Relaxed structures from a DFT study of interstitial Ag in HfSiO4 (I41/amd)

They can include metastable forms and reference structures, such as a clean host or a free molecule. Learned potentials proposed many of the starting structures, and made any amorphous part.

A periodic cell (AgHf16O64Si16, charge +1), relaxed in r2SCAN with forces of up to 0.23 eV/Å left:
97
Lattice="6.5812 -6.5812 5.9708 6.5812 6.5812 5.9708 -6.5812 -6.5812 5.9708" pbc="T T T"
O -1.218 -1.654 2.645
O 1.218 -1.625 2.652
Si 0.004 -1.61 3.714
Hf 3.295 1.636 3.716
O 3.318 -2.869 4.131
O 3.311 -0.441 4.111
O 0.043 -2.815 4.805
O -0.015 -0.413 4.801
Hf 0.158 -4.793 5.215
Si 3.309 -1.647 5.206
O 4.544 -4.971 5.609
O -4.487 -4.927 5.598
O 2.14 -4.91 5.613
O 2.079 1.61 5.625
O 4.514 1.615 5.62
O -2.052 -4.651 5.673
O 2.087 -1.638 6.282
O 4.513 -1.644 6.304
Si -3.302 -4.882 6.712
Si 3.349 -4.948 6.697
Hf 6.594 -1.657 6.692
Hf 0.002 -1.636 6.709
Si 3.299 1.614 6.697
Hf 6.543 4.923 6.711
O -0.005 -6.162 7.07
O 6.598 -6.164 7.11
O 0.085 -3.723 7.118
O 6.576 -3.732 7.106
O 6.601 0.413 7.139
O 6.557 2.853 7.105
O -3.246 -6.174 7.703
O 3.304 -6.171 7.763
O -3.339 -3.72 7.827
O 3.333 -3.736 7.763
O 3.303 0.425 7.816
O 3.283 2.846 7.77
Hf -3.305 -8.262 8.204
Hf 3.302 -8.231 8.188
Si 0.011 -4.961 8.181
Si 6.593 -4.947 8.189
Hf 3.265 -1.683 8.175
Si 6.585 1.65 8.193
O 7.832 -1.745 8.537
O -1.206 -8.232 8.575
O 1.216 -8.233 8.604
O -1.221 -1.662 8.602
O 1.193 -1.676 8.571
O 5.379 -1.621 8.674
O -1.214 -4.939 9.249
O 1.223 -4.997 9.262
O 7.807 -4.956 9.272
O 5.374 -4.947 9.266
O 5.367 1.679 9.282
O 7.811 1.709 9.269
Hf 3.216 1.732 9.64
Si -0.01 -8.235 9.683
Hf 3.299 -4.993 9.672
Si -0.003 -1.663 9.678
Si 6.685 -1.702 9.661
Hf 9.895 1.628 9.668
O 3.257 -9.427 10.059
O 3.309 -7.026 10.09
O 3.216 -2.962 10.056
O 9.878 -2.88 10.115
O 2.977 -0.562 10.102
O 9.861 -0.446 10.101
O 6.961 -0.459 10.709
O -0.01 -9.456 10.754
O -0.014 -7.024 10.766
O 0.003 -2.882 10.751
O 6.605 -2.875 10.778
O 0.002 -0.446 10.757
Ag 4.89 -0.09 10.976
Hf 0.007 -11.536 11.183
Si 3.296 -8.235 11.171
Hf 6.58 -4.953 11.172
Hf 0.009 -4.948 11.177
Si 3.119 -1.836 11.185
Si 9.875 -1.661 11.18
O 2.074 -4.958 11.595
O 4.51 -4.959 11.594
O 4.514 -8.259 12.246
O 2.076 -8.236 12.231
O 4.414 -1.88 12.246
O 1.997 -1.762 12.317
O 8.685 -1.699 12.295
O 11.088 -1.649 12.258
Si 3.292 -4.962 12.672
Hf 6.655 -1.715 12.705
O 6.581 -6.167 13.087
O 6.593 -3.742 13.085
O 3.289 -6.179 13.75
O 3.291 -3.756 13.769
Hf 3.307 -8.238 14.155
Si 6.567 -4.956 14.159
O 5.364 -4.956 15.239
O 7.781 -4.927 15.234

A periodic cell (AgHf16O64Si16, charge +1), relaxed in r2SCAN with forces of up to 0.27 eV/Å left:
97
Lattice="6.5812 -6.5812 5.9708 6.5812 6.5812 5.9708 -6.5812 -6.5812 5.9708" pbc="T T T"
O -1.217 -1.633 2.629
O 1.23 -1.655 2.71
Si -0.037 -1.634 3.731
Hf 3.295 1.682 3.721
O 3.416 -0.354 4.076
O 3.403 -2.784 4.164
O -0.181 -2.87 4.796
O -0.036 -0.432 4.83
Hf -0.141 -5.068 5.201
Si 3.434 -1.485 5.201
O -2.122 -4.973 5.619
O 4.541 -4.963 5.623
O -4.522 -4.919 5.632
O 2.086 1.642 5.646
O 2.143 -5.35 5.686
O 4.523 1.648 5.657
Ag 1.773 -3.286 5.837
O 4.569 -1.604 6.335
O 2.176 -1.262 6.281
Si -3.322 -4.935 6.719
Hf 6.616 -1.65 6.732
Si 3.302 1.648 6.725
Hf 6.588 4.936 6.719
Si 3.393 -5.076 6.752
Hf -0.12 -1.537 6.757
O -0.058 -6.159 7.131
O 6.587 -6.156 7.133
O -0.12 -3.718 7.138
O 6.589 -3.722 7.139
O 6.632 0.427 7.15
O 6.592 2.865 7.15
O -3.307 -6.151 7.777
O 3.328 -3.774 7.769
O -3.282 -3.712 7.788
O 3.328 0.454 7.837
O 3.294 2.862 7.805
O 3.41 -6.212 7.878
Hf 3.299 -8.256 8.225
Hf -3.274 -8.215 8.199
Si -0.027 -4.944 8.217
Si 6.59 -4.941 8.216
Hf 3.326 -1.606 8.235
Si 6.605 1.647 8.223
O -1.194 -8.233 8.611
O 1.232 -8.218 8.629
O 1.214 -1.669 8.575
O 5.371 -1.67 8.635
O 7.806 -1.654 8.639
O -1.213 -1.617 8.634
O -1.216 -4.926 9.313
O 1.227 -4.947 9.253
O 5.381 -4.929 9.306
O 7.808 -4.948 9.292
O 5.366 1.594 9.286
O 7.797 1.673 9.348
Si 0.013 -8.224 9.705
Hf 3.303 -4.947 9.72
Si 6.585 -1.69 9.704
Si 0.025 -1.65 9.7
Hf 3.276 1.647 9.695
Hf 9.916 1.594 9.679
O 3.308 -9.449 10.132
O 3.281 -7.013 10.145
O 3.284 -2.863 10.099
O 9.873 -2.86 10.117
O 9.918 -0.456 10.082
O 3.279 -0.439 10.118
O 0.012 -9.441 10.784
O 0.006 -7.006 10.784
O 0.019 -2.864 10.778
O 6.602 -2.886 10.79
O 6.55 -0.478 10.783
O 0.039 -0.429 10.771
Hf 0.02 -11.515 11.198
Si 3.274 -8.229 11.205
Hf 0.007 -4.935 11.202
Hf 6.591 -4.93 11.191
Si 3.288 -1.661 11.197
Si 9.883 -1.646 11.197
O 2.08 -4.923 11.605
O 4.512 -4.924 11.622
O 2.07 -8.244 12.287
O 4.47 -8.191 12.31
O 2.08 -1.658 12.287
O 4.51 -1.663 12.27
O 8.666 -1.639 12.276
O 11.103 -1.648 12.263
Si 3.289 -4.922 12.692
Hf 6.593 -1.663 12.701
O 6.555 -6.118 13.112
O 6.6 -3.707 13.103
O 3.28 -6.144 13.774
O 3.285 -3.724 13.793
Hf 3.28 -8.229 14.195
Si 6.587 -4.905 14.188
O 5.374 -4.923 15.26
O 7.804 -4.93 15.256

A periodic cell (AgHf16O64Si16, atomic moments summing to 0.8 μB), relaxed in r2SCAN with forces of up to 0.27 eV/Å left:
97
Lattice="6.5812 -6.5812 5.9708 6.5812 6.5812 5.9708 -6.5812 -6.5812 5.9708" pbc="T T T"
O -1.194 -1.654 2.629
O 1.235 -1.642 2.651
Si 0.012 -1.637 3.721
Hf 3.358 1.623 3.731
O 3.3 -2.866 4.146
O 3.291 -0.432 4.151
O -0.002 -2.852 4.803
O 0.024 -0.423 4.805
Hf 0.056 -4.923 5.205
Si 3.27 -1.646 5.219
O -4.401 -5.135 5.634
O -1.984 -5.041 5.553
O 4.499 -4.974 5.577
O 2.094 -4.919 5.626
O 2.092 1.661 5.615
O 4.52 1.681 5.632
O 2.059 -1.657 6.294
O 4.473 -1.631 6.303
Si -3.1 -5.107 6.699
Si 3.315 -4.932 6.695
Hf 0.006 -1.641 6.706
Hf 6.508 -1.508 6.697
Si 3.298 1.663 6.706
Hf 6.603 4.934 6.701
O 0.019 -6.151 7.138
O 6.596 -6.168 7.109
O 6.217 -3.775 7.146
O 0.03 -3.719 7.127
O 6.566 0.508 7.096
O 6.628 2.902 7.115
O -3.223 -6.254 7.815
O 3.319 -6.154 7.752
O -2.841 -3.902 7.818
O 3.318 -3.722 7.78
O 3.295 0.442 7.78
O 3.295 2.871 7.798
Hf -3.278 -8.269 8.213
Hf 3.311 -8.215 8.195
Si 6.516 -4.982 8.214
Si 0.033 -4.934 8.21
Hf 3.303 -1.645 8.201
Si 6.605 1.697 8.195
O -1.2 -8.267 8.609
O 1.237 -8.2 8.634
O -1.17 -1.632 8.608
O 1.249 -1.645 8.616
O 5.368 -1.581 8.621
O 7.8 -1.436 8.641
O 7.807 -4.915 9.224
O -1.144 -4.974 9.335
O 5.367 -5.009 9.343
O 1.259 -4.935 9.276
O 5.385 1.687 9.253
O 7.817 1.666 9.278
Si 0.007 -8.23 9.698
Hf 3.31 -4.928 9.69
Si 0.036 -1.646 9.688
Si 6.589 -1.587 9.7
Hf 3.325 1.638 9.682
Hf 9.888 1.649 9.688
O 3.412 -6.984 10.018
O 3.321 -2.866 10.097
O 9.863 -2.854 10.067
O 3.313 -0.445 10.081
O 9.9 -0.416 10.131
O 3.264 -9.426 10.164
O 6.601 -2.845 10.738
O 0.023 -9.444 10.788
O -0.083 -6.995 10.754
O 0.025 -2.86 10.761
O 0.012 -0.431 10.764
O 6.579 -0.406 10.812
Hf -0.039 -11.55 11.16
Si 3.305 -8.126 11.164
Hf 0.032 -4.924 11.181
Hf 6.601 -4.924 11.183
Si 3.311 -1.651 11.176
Si 9.879 -1.659 11.179
O 2.106 -4.914 11.589
O 4.537 -4.922 11.62
O 2.063 -7.74 12.13
O 11.105 -1.674 12.25
O 4.505 -8.196 12.268
O 2.092 -1.655 12.252
O 4.526 -1.656 12.256
O 8.667 -1.653 12.263
Si 3.312 -4.92 12.676
Hf 6.595 -1.636 12.679
Ag 1.788 -9.88 12.962
O 6.617 -6.144 13.096
O 6.62 -3.711 13.086
O 3.355 -6.097 13.798
O 3.294 -3.709 13.756
Hf 3.365 -8.124 14.187
Si 6.617 -4.924 14.169
O 5.394 -4.919 15.247
O 7.816 -4.922 15.272

A periodic cell (AgHf16O64Si16, atomic moments summing to 0.9 μB), relaxed in r2SCAN with forces of up to 0.25 eV/Å left:
97
Lattice="6.5812 -6.5812 5.9708 6.5812 6.5812 5.9708 -6.5812 -6.5812 5.9708" pbc="T T T"
Ag 1.586 0.039 1.664
O -1.204 -1.655 2.645
O 1.231 -2.041 2.748
Si 0.001 -1.714 3.744
Hf 3.342 1.691 3.745
O 3.262 -0.413 4.11
O 3.366 -2.857 4.162
O 0.04 -0.424 4.748
O -0.08 -2.865 4.883
Hf 0.013 -4.925 5.22
Si 3.293 -1.617 5.214
O 2.059 -4.922 5.637
O 4.461 -4.87 5.576
O -2.037 -4.829 5.565
O 4.497 1.636 5.635
O 2.075 1.655 5.619
O -4.47 -4.887 5.669
O 2.071 -1.643 6.287
O 4.509 -1.582 6.294
Si 3.285 -4.917 6.702
Si -3.178 -4.826 6.695
Hf -0.002 -1.636 6.719
Hf 6.588 -1.592 6.698
Si 3.278 1.651 6.715
Hf 6.51 4.827 6.694
O -0.001 -6.13 7.134
O 6.143 -5.958 7.106
O 6.565 -3.61 7.113
O 6.604 0.428 7.127
O 6.536 2.81 7.089
O -0.007 -3.698 7.157
O 3.287 -6.131 7.785
O -2.881 -6.019 7.791
O 3.296 -3.7 7.771
O -3.284 -3.648 7.8
O 3.274 0.44 7.801
O 3.283 2.873 7.787
Hf -3.201 -8.351 8.223
Hf 3.298 -8.209 8.209
Si 0 -4.919 8.218
Si 6.436 -4.77 8.223
Hf 3.296 -1.636 8.202
Si 6.584 1.635 8.209
O -1.166 -8.219 8.614
O 1.248 -8.2 8.621
O -1.212 -1.589 8.631
O 1.225 -1.628 8.628
O 5.367 -1.613 8.62
O 7.802 -1.613 8.634
O -1.182 -4.875 9.338
O 1.225 -4.929 9.284
O 7.735 -4.794 9.269
O 5.361 1.641 9.265
O 7.793 1.645 9.293
O 5.31 -4.811 9.361
Si 0.037 -8.208 9.696
Hf 3.266 -4.928 9.705
Si 0.009 -1.613 9.707
Si 6.579 -1.622 9.704
Hf 3.294 1.656 9.697
Hf 9.869 1.655 9.699
O 3.29 -9.424 10.105
O 3.311 -6.996 10.106
O 3.343 -2.865 10.056
O 9.871 -2.841 10.121
O 9.865 -0.409 10.125
O 3.279 -0.426 10.155
O 0.013 -9.424 10.766
O 0.013 -6.988 10.765
O -0.037 -2.858 10.753
O 6.582 -2.832 10.795
O 0.033 -0.418 10.818
O 6.566 -0.41 10.787
Hf -0.049 -11.477 11.178
Si 3.299 -8.209 11.189
Hf 0.006 -4.926 11.188
Hf 6.573 -4.918 11.198
Si 3.301 -1.697 11.18
Si 9.845 -1.627 11.195
O 4.51 -4.955 11.627
O 2.078 -4.934 11.604
O 2.082 -1.924 12.211
O 2.076 -8.201 12.26
O 4.508 -8.195 12.276
O 4.513 -1.668 12.27
O 8.635 -1.624 12.269
O 11.049 -1.641 12.277
Si 3.29 -4.962 12.685
Hf 6.582 -1.629 12.686
O 6.601 -6.141 13.085
O 6.593 -3.711 13.104
O 3.266 -6.167 13.767
O 3.334 -3.779 13.793
Hf 3.29 -8.191 14.186
Si 6.595 -4.933 14.176
O 5.376 -4.953 15.255
O 7.802 -4.93 15.268

A periodic cell (AgHf16O64Si16, charge -3), relaxed in r2SCAN with forces of up to 0.26 eV/Å left:
97
Lattice="6.5812 -6.5812 5.9708 6.5812 6.5812 5.9708 -6.5812 -6.5812 5.9708" pbc="T T T"
O -1.213 -1.614 2.657
O 1.21 -1.595 2.665
Si -0.001 -1.607 3.74
Hf 3.229 1.682 3.775
O 3.256 -2.825 4.167
O 3.256 -0.388 4.205
O 0.024 -2.833 4.779
O -0.017 -0.415 4.853
Hf 0.034 -4.897 5.134
Si 3.28 -1.623 5.253
O -2.082 -4.864 5.412
O 4.564 -4.865 5.642
O 4.511 1.665 5.641
O -4.394 -4.897 5.708
O 2.116 -4.914 5.661
O 2.075 1.721 5.68
O 4.485 -1.66 6.331
O 2.062 -1.623 6.33
Si 3.352 -4.887 6.724
Hf 6.584 -1.602 6.673
Si 3.322 1.64 6.728
Hf 6.574 4.96 6.723
Si -3.07 -4.827 6.82
Hf 0.014 -1.533 6.768
O -0.284 -6.019 6.958
O -0.015 -3.602 7.093
O 6.61 0.457 7.11
O 6.62 2.91 7.131
O 6.601 -6.123 7.154
O 6.622 -3.678 7.183
O -3.439 -6.138 7.844
O 3.425 -6.131 7.764
Si -1.015 -4.733 7.758
O 3.317 -3.688 7.815
O 3.311 0.41 7.778
O 3.358 2.833 7.825
Hf 3.295 -8.285 8.239
Hf -3.293 -8.154 8.233
Si 6.602 -4.906 8.233
Hf 3.298 -1.636 8.231
Si 6.648 1.673 8.171
Ag 1.23 -6.629 8.466
O -1.221 -1.611 8.646
O 5.363 -1.599 8.62
O 7.801 -1.529 8.61
O -1.278 -8.214 8.659
O 1.222 -1.606 8.669
O 5.424 1.655 9.223
O 5.377 -4.897 9.292
O 7.872 1.675 9.255
O 7.774 -4.962 9.356
O -1.226 -4.893 9.371
O 1.333 -4.735 9.501
Si 0.107 -8.325 9.613
Si -0.007 -1.612 9.731
Si 6.591 -1.595 9.68
Hf 3.294 1.652 9.727
Hf 9.979 1.696 9.722
Hf 3.287 -4.886 9.788
O 3.241 -9.383 10.113
O 3.46 -6.976 10.144
O 9.872 -2.82 10.142
O 3.291 -0.421 10.103
O 3.35 -2.826 10.16
O 9.879 -0.389 10.181
O 6.617 -2.839 10.707
O -0.099 -7.064 10.825
O -0.043 -2.812 10.817
O -0.043 -0.406 10.822
O 6.622 -0.399 10.76
O 0.059 -9.419 10.882
Hf 0.059 -4.939 11.12
Hf 0.136 -11.486 11.233
Si 3.319 -8.178 11.211
Hf 6.534 -4.918 11.204
Si 3.274 -1.598 11.211
Si 9.86 -1.624 11.235
O 4.469 -5.006 11.586
O 2.08 -4.942 11.746
O 4.519 -8.255 12.309
O 2.098 -8.092 12.27
O 8.642 -1.706 12.308
O 11.074 -1.651 12.309
O 2.046 -1.633 12.262
O 4.469 -1.546 12.292
Si 3.337 -4.917 12.745
Hf 6.516 -1.718 12.709
O 6.162 -3.749 12.855
O 6.694 -6 13.172
O 2.962 -10.181 13.825
O 3.404 -6.114 13.839
O 3.338 -3.671 13.782
Hf 3.257 -8.202 14.206
Si 6.699 -4.599 14.217
O 7.421 -2.906 14.475
O 5.447 -4.763 15.3
O 7.843 -5.109 15.356

A periodic cell (AgHf16O64Si16, charge -4, atomic moments summing to 0.7 μB), relaxed in r2SCAN with forces of up to 0.18 eV/Å left:
97
Lattice="6.5812 -6.5812 5.9708 6.5812 6.5812 5.9708 -6.5812 -6.5812 5.9708" pbc="T T T"
O -1.205 -1.667 2.663
O 1.234 -1.661 2.698
Si 0 -1.654 3.744
Hf 3.291 1.708 3.658
O 3.303 -0.429 4.137
O 3.335 -2.864 4.174
O 0.002 -2.878 4.812
O -0.038 -0.453 4.825
Si 3.275 -1.616 5.229
Hf 0.092 -4.933 5.25
O 4.456 -5.351 5.376
O -4.369 -5.33 5.413
O -1.977 -4.961 5.583
O 2.079 1.659 5.62
O 4.528 1.689 5.619
O 2.199 -4.828 5.691
Si -3.074 -5.994 6.242
O 2.026 -1.617 6.264
O 4.452 -1.592 6.337
Si 3.606 -4.808 6.723
Hf -0.019 -1.643 6.73
Si 3.302 1.714 6.667
Hf 6.631 4.962 6.736
O 5.322 -4.027 6.945
Hf 6.482 -1.924 6.868
O 0.013 -6.154 7.146
O 0.02 -3.716 7.148
O 6.58 0.394 7.11
O 6.616 2.852 7.147
O 6.58 -6.142 7.161
O 3.28 0.495 7.724
O 3.304 2.94 7.747
O 3.462 -6.059 7.811
O -3.251 -6.167 7.859
O 3.117 -3.673 7.868
O -3.038 -3.604 8.02
Si 6.512 -4.69 8.11
Hf -3.27 -8.292 8.25
Hf 3.309 -8.12 8.219
Si 0.021 -4.934 8.227
Hf 3.264 -1.634 8.214
Si 6.595 1.601 8.185
O -1.198 -8.235 8.621
O 1.189 -1.657 8.6
O 1.229 -8.239 8.661
O -1.212 -1.586 8.66
O 5.335 -1.634 8.691
O 7.808 -1.489 8.673
O 5.377 1.65 9.247
O -1.178 -4.956 9.308
O 7.754 -5.017 9.332
O 1.24 -4.947 9.297
O 7.788 1.601 9.315
O 5.379 -4.86 9.358
Hf 3.308 1.662 9.596
Si -0.004 -8.22 9.732
Hf 3.31 -4.81 9.722
Si 0.014 -1.672 9.716
Si 6.593 -1.636 9.722
Hf 9.869 1.595 9.695
O 3.299 -0.454 9.877
O 3.277 -9.409 10.136
O 3.331 -6.965 10.101
O 9.79 -0.472 10.08
O 3.297 -2.77 10.176
O 9.822 -2.861 10.263
O -0.012 -6.958 10.701
O -0.105 -9.456 10.771
O -0.007 -2.894 10.773
O 6.694 -2.845 10.791
O 0.065 -0.474 10.797
O 6.535 -0.433 10.828
Hf 6.614 -4.938 11.134
Hf -0.074 -11.566 11.209
Si 3.296 -8.168 11.199
Hf 0.008 -4.989 11.206
Si 9.87 -1.598 11.245
Si 3.388 -1.457 11.281
O 2.096 -4.92 11.614
O 4.535 -4.909 11.647
O 4.52 -8.201 12.267
O 2.071 -8.076 12.253
O 4.604 -2.026 12.318
O 2.073 -1.779 12.316
O 11.114 -1.589 12.282
O 8.677 -1.517 12.34
Si 3.304 -4.922 12.696
Hf 6.584 -1.686 12.714
Ag 1.762 -10.368 12.86
O 6.604 -6.164 13.089
O 6.68 -3.726 13.074
O 3.32 -6.14 13.762
O 3.231 -3.747 13.816
Si 6.606 -4.932 14.146
Hf 3.294 -8.234 14.243
O 5.353 -4.902 15.156
O 7.808 -4.897 15.216

A periodic cell (AgHf16O64Si16, charge +1), relaxed in r2SCAN with forces of up to 0.18 eV/Å left:
97
Lattice="6.5812 -6.5812 5.9708 6.5812 6.5812 5.9708 -6.5812 -6.5812 5.9708" pbc="T T T"
O -1.198 -1.644 2.637
O 1.235 -1.632 2.645
Si 0.016 -1.634 3.721
Hf 3.344 1.629 3.734
O 3.301 -2.858 4.146
O 3.282 -0.422 4.147
O 0.009 -2.852 4.799
O 0.026 -0.42 4.805
Hf 0.066 -4.926 5.198
Si 3.259 -1.635 5.212
O -4.388 -5.139 5.634
O -1.97 -5.035 5.562
O 4.504 -4.964 5.587
O 2.102 -4.92 5.622
O 2.095 1.665 5.606
O 4.52 1.678 5.628
O 2.063 -1.654 6.298
O 4.467 -1.601 6.296
Si -3.092 -5.103 6.693
Si 3.314 -4.929 6.702
Hf 0.021 -1.64 6.698
Hf 6.452 -1.483 6.691
Si 3.298 1.666 6.704
Hf 6.61 4.942 6.709
O 0.024 -6.151 7.13
O 6.58 -6.145 7.101
O 0.025 -3.714 7.123
O 6.562 0.498 7.103
O 6.627 2.9 7.11
O 6.227 -3.728 7.171
O -3.195 -6.229 7.824
O 3.314 -6.149 7.764
O -2.939 -3.83 7.777
O 3.324 -3.714 7.78
O 3.294 0.442 7.777
O 3.297 2.871 7.798
Hf -3.272 -8.262 8.209
Hf 3.31 -8.215 8.192
Si 6.503 -4.974 8.219
Si 0.03 -4.931 8.202
Hf 3.291 -1.642 8.211
Si 6.604 1.702 8.195
O -1.196 -8.265 8.619
O 1.241 -8.207 8.634
O -1.173 -1.614 8.619
O 1.243 -1.644 8.613
O 5.376 -1.56 8.613
O 7.822 -1.58 8.598
O 7.806 -4.893 9.209
O 5.357 -5.01 9.344
O -1.166 -4.946 9.31
O 1.247 -4.93 9.279
O 5.389 1.688 9.256
O 7.825 1.655 9.265
Si 0.015 -8.23 9.7
Hf 3.3 -4.924 9.695
Si 0.042 -1.642 9.694
Si 6.603 -1.616 9.686
Hf 3.328 1.633 9.675
Hf 9.888 1.666 9.693
O 3.367 -6.988 10.054
O 3.317 -2.865 10.103
O 9.882 -2.843 10.063
O 3.316 -0.444 10.082
O 9.91 -0.422 10.113
O 3.279 -9.442 10.174
O 6.59 -2.853 10.74
O 0.032 -9.431 10.812
O -0.061 -6.991 10.761
O 0.027 -2.854 10.765
O 0.017 -0.428 10.767
O 6.629 -0.416 10.777
Hf -0.044 -11.56 11.149
Si 3.326 -8.152 11.167
Hf 0.026 -4.905 11.171
Hf 6.596 -4.925 11.193
Si 9.89 -1.655 11.185
Si 3.316 -1.648 11.18
O 2.095 -4.948 11.604
O 4.531 -4.921 11.62
O 2.074 -7.928 12.202
O 4.51 -8.193 12.283
O 8.674 -1.65 12.261
O 11.112 -1.662 12.254
O 2.099 -1.645 12.258
O 4.534 -1.643 12.256
Si 3.312 -4.921 12.68
Hf 6.6 -1.637 12.677
Ag 1.72 -9.944 12.91
O 6.615 -6.144 13.098
O 6.621 -3.71 13.086
O 3.35 -6.115 13.791
O 3.296 -3.714 13.761
Hf 3.396 -8.117 14.214
Si 6.618 -4.922 14.167
O 5.393 -4.921 15.247
O 7.813 -4.92 15.276

A periodic cell (AgHf16O64Si16, charge +3, atomic moments summing to 1.8 μB), relaxed in r2SCAN:
97
Lattice="6.5812 -6.5812 5.9708 6.5812 6.5812 5.9708 -6.5812 -6.5812 5.9708" pbc="T T T"
O 1.262 -1.77 2.594
O -1.172 -2.019 2.695
Si 0.149 -1.863 3.73
Hf 3.33 1.633 3.718
O 3.295 -2.886 4.141
O 3.293 -0.448 4.123
O -0.039 -0.441 4.572
O 0.137 -2.922 4.902
Hf 0.013 -4.988 5.238
Si 3.296 -1.66 5.209
O -4.516 -4.993 5.633
O 2.093 -4.988 5.641
O -2.069 -4.931 5.625
O 2.084 1.594 5.628
O 4.517 1.616 5.629
O 4.557 -4.921 5.659
O 4.512 -1.673 6.29
O 2.065 -1.61 6.282
Si -3.286 -4.943 6.707
Si 3.313 -4.913 6.691
Hf 6.594 -1.615 6.677
Si 3.301 1.569 6.69
Hf 6.636 4.832 6.661
Hf 0.016 -1.697 6.779
O 6.72 -3.682 7.013
O 0.01 -6.169 7.125
O 6.59 0.415 7.117
O 6.599 2.818 7.095
O 0.003 -3.736 7.164
O 6.542 -6.162 7.343
O -3.289 -6.155 7.792
O 3.319 -6.184 7.78
O -3.287 -3.717 7.775
O 3.233 -3.729 7.8
O 3.326 0.391 7.79
O 3.262 2.783 7.77
Hf 3.143 -8.427 8.126
Hf -3.25 -8.236 8.199
Si -0.018 -4.961 8.209
Si 6.73 -4.74 8.185
Hf 3.312 -1.631 8.18
Si 6.598 1.618 8.207
O -1.212 -8.221 8.591
O 1.196 -8.223 8.589
O 5.381 -1.674 8.602
O 7.816 -1.657 8.609
O -1.196 -1.633 8.623
O 1.228 -1.629 8.631
Ag 5.085 -6.592 8.943
O 5.409 -4.584 9.219
O -1.213 -4.962 9.295
O 1.196 -4.96 9.297
O 7.843 -4.833 9.321
O 7.817 1.635 9.277
O 5.382 1.652 9.284
Si -0.018 -8.222 9.677
Si 0.011 -1.629 9.713
Si 6.598 -1.641 9.679
Hf 3.312 1.609 9.704
Hf 9.885 1.631 9.677
Hf 3.143 -4.758 9.759
O 3.234 -9.455 10.086
O 3.32 -7.001 10.106
O 9.922 -2.874 10.113
O 3.262 -2.805 10.116
O 3.326 -0.414 10.096
O 9.9 -0.435 10.115
O 0.003 -9.448 10.721
O 0.01 -7.015 10.762
O 0.02 -2.87 10.774
O 6.598 -2.84 10.791
O 0.003 -0.438 10.833
O 6.589 -0.437 10.769
Hf 0.016 -11.487 11.106
Si 3.313 -8.272 11.195
Hf -0.022 -4.965 11.198
Hf 6.637 -4.853 11.225
Si 9.909 -1.655 11.182
Si 3.302 -1.591 11.196
O 4.511 -4.942 11.539
O 2.081 -4.907 11.607
O 4.557 -8.263 12.228
O 2.093 -8.197 12.245
O 8.662 -1.698 12.25
O 11.092 -1.66 12.318
O 2.084 -1.617 12.258
O 4.517 -1.638 12.258
Si 3.327 -4.949 12.674
Hf 6.56 -1.638 12.659
O 6.584 -6.165 13.023
O 6.602 -3.733 13.083
O 3.319 -6.169 13.742
O 3.341 -3.729 13.744
Si 6.593 -4.974 14.144
Hf 3.303 -8.235 14.181
O 5.386 -4.97 15.233
O 7.81 -4.975 15.226

A periodic cell (AgHf16O64Si16, charge +2, atomic moments summing to 0.9 μB), relaxed in r2SCAN with forces of up to 0.18 eV/Å left:
97
Lattice="6.5812 -6.5812 5.9708 6.5812 6.5812 5.9708 -6.5812 -6.5812 5.9708" pbc="T T T"
O -1.195 -1.66 2.668
O 1.232 -1.654 2.667
Si 0.021 -1.682 3.738
Hf 3.346 1.6 3.695
O 3.31 -0.442 4.136
O 3.308 -2.855 4.152
O 0.035 -2.876 4.823
O -0.013 -0.466 4.813
Hf 0.022 -4.916 5.216
Si 3.316 -1.647 5.238
O -4.486 -4.924 5.637
O 2.096 -4.95 5.644
O 4.571 1.55 5.601
O -2.062 -4.918 5.652
O 4.532 -4.927 5.661
O 2.148 1.309 5.725
O 2.101 -1.635 6.318
O 4.538 -1.643 6.306
Si -3.28 -4.922 6.728
Si 3.311 -4.927 6.722
Hf 0.029 -1.656 6.74
Hf 6.605 -1.647 6.72
Hf 6.619 4.935 6.724
Si 3.473 1.438 6.751
O -0.017 -6.105 7.14
O 0.038 -3.698 7.13
O 6.624 -3.717 7.148
O 6.588 0.422 7.144
O 6.596 2.858 7.133
O 6.627 -6.152 7.155
O 3.364 2.81 7.691
O -3.279 -6.147 7.804
O 3.329 -6.124 7.834
O -3.284 -3.724 7.832
O 3.299 -3.723 7.81
O 3.446 0.352 7.898
Hf -3.304 -8.233 8.24
Si 0.018 -4.89 8.218
Si 6.623 -4.931 8.226
Hf 3.316 -1.695 8.241
Si 6.595 1.645 8.217
Hf 3.359 -8.141 8.262
O -1.207 -8.169 8.643
O 1.229 -8.249 8.568
O -1.193 -1.662 8.625
O 5.389 -1.697 8.643
O 1.242 -1.636 8.634
O 7.839 -1.614 8.659
O 5.381 -4.953 9.296
O -1.197 -4.907 9.282
O 1.235 -4.927 9.287
O 7.811 1.635 9.298
O 5.374 1.681 9.297
O 7.811 -4.932 9.353
Si 0.042 -8.23 9.701
Hf 3.282 -4.922 9.701
Si 0.023 -1.64 9.71
Si 6.603 -1.632 9.708
Hf 9.891 1.683 9.694
Hf 3.306 1.618 9.751
O 10.007 -0.363 10.039
O 3.303 -9.438 10.079
O 3.31 -7.016 10.121
O 3.303 -2.867 10.137
O 9.906 -2.82 10.195
O 3.287 -0.432 10.161
O 0.026 -9.448 10.774
O 0.07 -7.011 10.774
O 0.014 -2.858 10.789
O 6.619 -2.868 10.806
O 0.024 -0.423 10.791
O 6.521 -0.425 10.798
Hf 0.011 -11.515 11.208
Si 3.308 -8.248 11.196
Hf 6.452 -5.062 11.169
Hf 0.05 -4.936 11.194
Si 3.267 -1.652 11.211
Si 10.019 -1.49 11.156
O 2.081 -4.921 11.605
O 4.477 -4.947 11.584
Ag 8.441 -3.292 12.086
O 8.719 -1.29 12.215
O 2.099 -8.247 12.279
O 4.527 -8.25 12.269
O 2.074 -1.662 12.3
O 4.475 -1.638 12.302
O 11.133 -1.581 12.309
Si 3.28 -4.928 12.691
Hf 6.434 -1.507 12.737
O 6.535 -6.153 13.096
O 6.448 -3.714 13.12
O 3.3 -6.149 13.741
O 3.31 -3.714 13.769
Hf 3.319 -8.206 14.152
Si 6.56 -4.948 14.194
O 7.835 -4.93 15.204
O 5.38 -4.943 15.295
